Formula; Symmetry; Case; experiment; Method; Remark; Result
monoclinic Y₂Al₃BN₆; Cm; -; -; r²SCAN; -; calculated Eg 2.48 eV
trigonal AlYO₃; P3m1; -; -; PBEsol; -; average electron effective mass 0.38 m_e
rock-salt VC; -; -; volume 9.14 Å³/atom (diffraction); PBEsol; -; atomic volume 8.7 Å³ per atom
CuPt-ordered Ga₀.₅Al₀.₅As; R3m; biaxially strained by -1% in the (0001) plane; -; PET-MAD-S 1.6 (machine-learned potential); -; atomic volume 22.5 Å³ per atom
GeHf5N8; Pm; -; -; PET-MAD-S 1.6 (machine-learned potential); -; atomic volume 15.2 Å³ per atom
face-centered cubic Co; -; +1.5% strain along [111], no Poisson relaxation; unstrained Co (fcc, Fm-3m): saturation moment per atom 1.7 μB (approximate value); LDA; -; net magnetic moment μ 1.50 μ_B/atom
tetragonal AuGa₂; P4/mmm; -; -; PBEsol; -; ΔHf -0.13 eV per atom
monoclinic SnSi₅C₆; C2; at a pressure of 20 GPa; -; PBE; -; hole eff. mass (directional harmonic avg.) 0.565 m_e
Rb2AgSbCl6; Fm-3m; -; -; optB88-vdW; -; calculated Eg 1.33 eV
tetragonal ordered Ga₀.₅Al₀.₅Sb; P4̄m2; -; -; PBE; -; "modulus of rigidity (Hill average) 29.52 GPa; E_VRH 73.12 GPa; elastic stiffness constant C11 90.70 GPa; elastic stiffness constant C12 16.61 GPa; elastic stiffness constant C13 32.61 GPa"
NiBr2; -; sheet; -; PBE; -; lowest optical phonon frequency at Γ (imaginary shown as negative) 98.28 cm^-1
dolomite-type MgB₂SnO₆; -; -; -; r²SCAN; -; "lowest optical phonon frequency at Γ (imaginary shown as negative) 218.0 cm^-1; mean electronic dielectric constant ε∞ 3.173; direction-averaged n(0) 1.781; refractive index difference ne − no -0.123"
BiSbTe₃; -; 2D slab, biaxially strained in plane by -0.75%; -; PBE+D3; doubtful: the k-points may have missed a band edge, or a crossing of bands; ionization potential 4.37 eV
monoclinic ordered In₀.₇₅Ga₀.₂₅P₀.₅As₀.₅; Cm; biaxially strained by +1% in the (001) plane; -; PBE; -; "maximum distance from Ga to its first-shell neighbors 2.511 Å; perpendicular strain ε⊥ along the (001) normal -0.903 %"
trigonal Hf₂VNb₃N₆; P3m1; -; -; MACE-MPA-0 (machine-learned potential); -; lowest optical phonon frequency at Γ (imaginary shown as negative) 59.98 cm^-1
monoclinic ordered In₀.₄Ga₀.₆N; C2; -; -; GFN1-xTB (tight binding); -; "modulus of rigidity (Hill average) 42.57 GPa; E_VRH 110.4 GPa; Hill-averaged Poisson ratio 0.297; empirically predicted hardness HV 6.429 GPa; aggregate compressional wave velocity VP 5.007 km s⁻¹; aggregate shear-wave velocity VS 2.692 km s⁻¹"
TaMo6; Fmmm; -; -; EAM (force field); -; "modulus of rigidity (Hill average) 114.1 GPa; E_VRH 297.6 GPa"
α-Ga₂O₃; -; -; Ga2O3 (monoclinic, C2/m): formation enthalpy -1089.1 kJ/mol, or -2.2576 eV/atom (298 K); SevenNet-l3i5 (machine-learned potential); -; ΔHf -1.82 eV per atom
tetragonal GeSb₂Te₄; I4̄m2; at a pressure of 1 GPa; -; PBEsol; -; atomic volume 30.1 Å³ per atom
tetragonal ordered Sr₀.₅Ba₀.₅PbS₃; I4̄2m; -; -; PBEsol; -; atomic volume 27.9 Å³ per atom
MgZnGe2O6; R3; -2.4% uniaxial strain along [11-20]; -; LDA; doubtful; hole eff. mass (directional harmonic avg.) 2.101 m_e
Ga4Se3S; P3m1; -; -; PBE+D3(BJ); -; atomic volume 23.6 Å³ per atom
rhombohedral ZnCl₂; R3̄m; -; -; PET-OMAD-S+D3(BJ) (machine-learned potential); -; "modulus of rigidity (Hill average) 13.59 GPa; E_VRH 35.19 GPa; elastic stiffness constant C11 84.50 GPa; elastic stiffness constant C12 31.74 GPa; elastic stiffness constant C13 11.15 GPa; elastic stiffness constant C33 27.53 GPa"
beta-Ge₃N₄; P6₃/m; -; Ge3N4 (Fd-3m): highest zone-centre phonon 854 cm⁻¹ (polycrystal, Raman); PBE; without LO-TO splitting; highest phonon wavenumber at q = 0 (without LO–TO splitting) 866 cm^-1
trigonal Mo₂Ta₂TiSe₁₀; P3m1; -; -; rev-vdW-DF2; -; ΔHf -0.72 eV per atom
tetragonal ordered ZnSe₀.₅S₀.₅; P4̄m2; biaxially strained by -1% in the (001) plane; -; PBE+D3(BJ); without LO-TO splitting; highest phonon wavenumber at q = 0 (without LO–TO splitting) 293 cm^-1
tetragonal MgFe₂O₄; I4₁/amd; -; MgFe2O4 (spinel, Fd-3m): ordered moment 3.89 μB (for Fe, Fe3+ on tetrahedral A site, 14 mol% Mg on A sites, neutron diffraction); LDA+U; -; highest spin magnetic moment among all atomic sites 4.106 μB
GaAlS3; Cc; +0.75% biaxial strain in the (001) plane; -; PBE0@PBE; -; calculated Eg 4.07 eV
orthorhombic PbSnAsF; Amm2; -; -; rev-vdW-DF2; -; atomic volume 24.5 Å³ per atom
trigonal Pb₂Si₄CGe₅; P3m1; at a pressure of 3 GPa; -; r2SCAN+rVV10; -; calculated Eg 0.00 eV
tetragonal ordered GeMgSe₀.₅Te₁.₅; P4/mmm; -; -; PBE; -; "ρ 5.296 g/cm^3; mean nearest-neighbour distance 2.875 Å; length of lattice vector a 4.182 Å; unit-cell edge length c 11.76 Å; mean bond length between the Mg site and its 6 nearest neighbours 2.951 Å"
GaS; -; 2D slab, uniaxial strain εxx = +1.6%, x ∥ shortest lattice vector; -; SCAN; -; calculated min. direct gap 3.030 eV